| compound | symmetry | case | functional | remark | highest Γ-point phonon frequency [cm-1] | experiment |
|---|---|---|---|---|---|---|
| YAlO₃ | #62 | +2.4% strain applied along the [100] axis | DFT (PBEsol) | without LO-TO splitting | 702 | - |
| Zr₂Ir₃Cd₂ | #166 | - | PET-OMat-S (machine-learned potential) | without LO-TO splitting | 193 | - |
| Ge₂C₃ | #119 | - | r2SCAN meta-GGA | without LO-TO splitting | 979 | - |
| Mo₄AlPt₃ | #38 | - | PET-OMat-S (machine-learned potential) | without LO-TO splitting | 304 | - |
| SrMg2Sn2 | I4/mmm | +1.2% uniaxial strain along [110] | r2SCAN meta-GGA | without LO-TO splitting | 249 | - |
| Cd₆Te₅Se | #8 | (010) biaxial strain, ε_∥ = +2.25%, ε_⊥ = 0 | HSE06 hybrid DFT | without LO-TO splitting | 158 | - |
| Y₂ZrP₃ | #139 | -0.5% biaxial strain parallel to (001) | HSE06 hybrid DFT | without LO-TO splitting | 338 | - |
| GeSi4C4Sn | P3m1 | - | PET-OMat-S (machine-learned potential) | without LO-TO splitting | 838 | - |
| ordered Ba₀.₅Sr₀.₅Ag₂GeSi | #38 | +4.5% biaxial strain parallel to (001) | DFT (PBEsol) | without LO-TO splitting | 308 | - |
| IrRhZnGa | #216 | - | vdW-DF2 | without LO-TO splitting | 213 | - |
| Zr₃InC | #221 | - | DFT (PBEsol) | without LO-TO splitting | 580 | - |
| MnCo2CuN | P4/mmm | - | HSE06 hybrid DFT | without LO-TO splitting | 727 | - |
| BaCuInSn₂ | #44 | - | PET-MAD-S 1.6 (machine-learned potential) | without LO-TO splitting | 175 | - |
| ordered In₀.₇₅Ga₀.₂₅P₀.₇₅Sb₀.₂₅ | #160 | uniaxial ε_[11̄00] = +3%, ε_⊥ = 0 | r2SCAN meta-GGA | without LO-TO splitting | 343 | - |
| In₄BP₅ | #119 | - | r2SCAN meta-GGA | without LO-TO splitting | 586 | - |
| Ca₂MgPAs | #36 | +0.8% biaxial strain parallel to (010) | r2SCAN meta-GGA | without LO-TO splitting | 346 | - |
| IrN2 | Pnnm | - | HSE06 hybrid DFT | without LO-TO splitting | 1014 | - |
| Pb₃Mg₂S₃Se₂ | #160 | - | r2SCAN meta-GGA | without LO-TO splitting | 304 | - |
| MgSc₂Se₄ | #121 | lattice parameters set to MgAl₂Se₄ values | DFT-LDA | without LO-TO splitting | 347 | - |
| PbBr2 | Fm-3m | - | PET-OMAD-S (machine-learned potential) | without LO-TO splitting | 111 | - |
| ordered In₂.₅Al₀.₅N₂As | #156 | - | r2SCAN meta-GGA | without LO-TO splitting | 698 | - |
| LaIn2NC2 | P-3m1 | - | WC | without LO-TO splitting | 446 | - |
| TiNbNi₂Zn₂ | #164 | uniaxial ε_[11̄00] = +2%, ε_⊥ = 0 | DFT (PBEsol) | without LO-TO splitting | 314 | - |
| Ca₄La₄IrRu | #139 | (001) biaxial strain, ε_∥ = +1%, ε_⊥ = 0 | DFT (PBEsol) | without LO-TO splitting | 213 | - |
| CaS₂ | #15 | - | HSE06 hybrid DFT | without LO-TO splitting | 481 | - |
| KAgC₂ | #123 | - | DFT (PBEsol) | without LO-TO splitting | 1995 | highest zone-centre phonon 1963 cm⁻¹ (Raman) |
| In₂GaN₂As | #156 | lattice parameters set to In₂AlN₂As values | PET-OMat-S (machine-learned potential) | without LO-TO splitting | 590 | - |
| Hg5S3Se2 | R3m | - | DFT (PBEsol) | without LO-TO splitting | 273 | - |
| HfSSe | #156 | - | HSE06+D3(BJ) | without LO-TO splitting | 337 | - |
| Be₃ZnTe₄ | #215 | - | WC | without LO-TO splitting | 501 | - |
| zinc-blende ZnSe | F-43m | +3% uniaxial strain along [001], other dimensions held | DFT (PBEsol) | without LO-TO splitting | 199 | unstrained ZnSe (zinc blende, F-43m): highest zone-centre phonon 205 cm⁻¹ (powder, 300 K, Raman scattering) |
| CaPdZnGa | #160 | - | DFT (PBEsol) | without LO-TO splitting | 218 | - |